Calculated properties

Formula & Space group & Functional & Result & experiment \\
\hline
tetradymite-type Sb2SeTe2 & R-3m & PBE+D3(BJ) & theoretical density 6.462 g/cm³; average nearest-neighbor distance ⟨dNN⟩ 2.987 Å; lattice constant a 4.189 Å; length of lattice vector c 29.31 Å; mean bond length between the Sb site and its 6 nearest neighbours 2.990 Å & a = 4.178, c = 29.896 Å (rhombohedral tetradymite, 300 K, hexagonal setting, powder XRD) \\
monoclinic ordered PbS0.25Se0.25Te0.5 & C2/m, #12 & LDA & theoretical density 8.470 g/cm³; average nearest-neighbor distance ⟨dNN⟩ 3.022 Å; lattice constant a 14.44 Å; lattice constant b 4.363 Å; length of lattice vector c 7.555 Å; angle between the a and c axes of the conventional cell 100.0 degrees & - \\
monoclinic Mg2GeHfO6 & Cc, #9 & r2SCAN & theoretical density 5.197 g/cm³; average nearest-neighbor distance ⟨dNN⟩ 1.862 Å; lattice constant a 11.09 Å; lattice constant b 9.028 Å; length of lattice vector c 5.573 Å; angle between the a and c axes of the conventional cell 114.9 degrees & - \\
trigonal Pb3ZrTi2O9 & P-3m1, #164 & PBE & theoretical density 7.895 g/cm³; average nearest-neighbor distance ⟨dNN⟩ 2.109 Å; lattice constant a 5.711 Å; length of lattice vector c 7.093 Å; mean bond length between the Zr site and its 6 nearest neighbours 2.100 Å & - \\